At the HSE06@PBE level, Li4Zn4As3P in P-43m shows a computed largest energy gap near the Fermi level of 1.627 eV and a computed E_LUMO − E_HOMO of 1.627 eV.

At the LDA level, the (111) surface plane of purple plague (Al2Au) (10.4 Å film) (remark: doubtful: it includes the strain energy of another functional's geometry) shows a surface energy of 1.26 J m-2.

According to PBEsol, Cd-site Sb (Sb(Cd)) in CsCdBr3 in P63/mmc (1 in 6) has a substitutional energy of 2.56 eV.

According to MS2, S-site Sb (Sb(S)) (site 3 of 5) in HfSn4S10 in P-3m1 (10% Sb) has a computed E_LUMO − E_HOMO of 0.000 eV.

According to LAK, the (010) surface of CsHClF in Ima2 (10.3 Å film) has an EA of 1.50 eV.

At the PBEsol level, the (010) surface of InGa3P4 in Cm (5.9 Å film) shows an ionisation energy of 5.34 eV.

At the TASK level, Pd2TeSeS2 in P21 shows a computed band-gap energy of 0.00 eV.

At the r²SCAN level, the neutral O interstitial (O(i)) in Si in Ia-3 (32-atom cell) shows a largest displacement magnitude among host-lattice atoms of 0.390 Å.

According to PBE, a NiFe(100) slab in C2/m (16.4 Å film) has a work function φ of 4.88 eV.

Measurements on bulk ZrO2 (monoclinic, P21/c) find a smallest direct gap of 5.3 eV (electron energy loss spectroscopy). According to HSE06@PBE, the (010) surface plane of baddeleyite (ZrO2) (10.5 Å film) has a computed smallest valence-to-conduction band gap at the same k-point of 3.515 eV.

According to PBE, a neutral vacancy on the Pt sublattice (V(Pt)) in orthorhombic PtSi in Pnma (under -2% of biaxial strain in the (001) plane, 32-atom cell) has an average DOS within approximately ±0.4 eV of the Fermi level of 0.246 states/eV per atom.

According to optB88-vdW, a 2D form of CdI2-type PtSe2 (2 layers) has an EA of 4.87 eV.

According to PBEsol, an InAl2As2Sb(100) slab in Imm2 (6.3 Å film) has an ionisation energy of 4.99 eV.

According to r2SCAN+D3(BJ), a sheet of In2SeS in P3m1 (2 layers) has an ionisation energy of 6.05 eV.

At the LDA level, MgSnN2 in R3m shows a cell length a of 3.374 Å, a c of 16.64 Å, a density ρ of 5.194 g/cc, a mean nearest-neighbour distance of 2.029 Å and a shortest interatomic distance of 1.977 Å.

At the PBE level, HfTa3WC5 in Imm2 shows an average DOS within approximately ±0.4 eV of the Fermi level of 0.320 states/eV per atom.

At the PBE0@PBE level, a sheet of LiO4I in I41/a (2 layers) shows a computed smallest valence-to-conduction band gap at the same k-point of 4.769 eV.

According to rev-vdW-DF2, SnGe3C4 in Pm (remark: doubtful: it includes the strain energy of another functional's geometry) has an enthalpy of formation of 0.61 eV atom⁻¹.

According to r²SCAN, the (001) surface of Ta3Ge4Si2 in C2 (6.7 Å film) has an average DOS within approximately ±0.2 eV of the Fermi level of 0.842 states/eV per atom.

At the HSE06@PBE level, ZnCdSiGeO6 in R3 shows a computed band-gap energy of 3.87 eV.

At the PBEsol level, a CdHgZnSe3(11-20) slab in P3m1 (6.3 Å film) shows a surface energy of 0.30 J m-2.

According to PBE+D4, Li3PSeS3 in Cm (remark: doubtful) has an electron effective mass of 1.12 m₀.

According to LAK, a neutral vacancy on the Lu sublattice (V(Lu)) in Lu2Pd2Pb in P4/mbm (30-atom cell) has an average DOS within approximately ±0.4 eV of the Fermi level of 0.452 states/eV per atom.

As measured, undoped HfSiO4 (amorphous) has a band gap of 6.0 eV. At the HSE06+D3(BJ)-ATM level, O-site P (P(O)) (next to 1 Si) in HfSiO4 in Cmmm (6.25% P) (remark: doubtful) shows a computed largest energy gap near the Fermi level of 1.748 eV.

According to revPBE+D3(BJ), Cd5S3Se2 in Cm (remark: doubtful: it includes the strain energy of another functional's geometry) has an enthalpy of formation of -0.65 eV atom⁻¹.

At the r²SCAN level, a neutral vacancy on the Mg sublattice (V(Mg)) in MgO (54-atom cell, O-rich) (remark: doubtful: it includes the strain energy of another functional's geometry) shows an E_f of 3.25 eV.

According to r2SCAN+rVV10, the (110) surface of thortveitite-type Cd2As2O7 in C2/m (10.9 Å film) has an ionisation energy of 7.62 eV.

At the PBE level, S-site P (P(S)) in Hf2CS in R-3m (1 in 7) shows a cell length a of 3.411 Å, a c of 17.99 Å, an average distance from the dopant site to its 6 nearest neighbors of 2.649 Å and a relative change in volume per atom of 0.063 %.

At the BLYP level, a L10 NiCu(110) slab (14.2 Å film) (remark: doubtful) shows an average DOS within approximately ±0.2 eV of the Fermi level of 1.364 states/eV per atom.

According to vdW-DF2, a sheet of AlIn3Sb2Bi2 in Fmm2 (2 layers) (remark: doubtful) has a work function φ of 4.27 eV.

In experiments on the (110) surface of GaAs (F-43m), the ionisation energy is 5.56 eV ((110) face). According to HSE06@PBE, a GaAs(110) slab (22.4 Å film) has an ionisation energy of 5.24 eV.

According to PET-OMAD-S (machine-learned potential), a 2H-SiC(10-10) slab in P63mc (13.3 Å film, hydrogen-capped) has an excess energy per unit surface area vs. the bulk and free H2 molecules of -0.026 J m-2.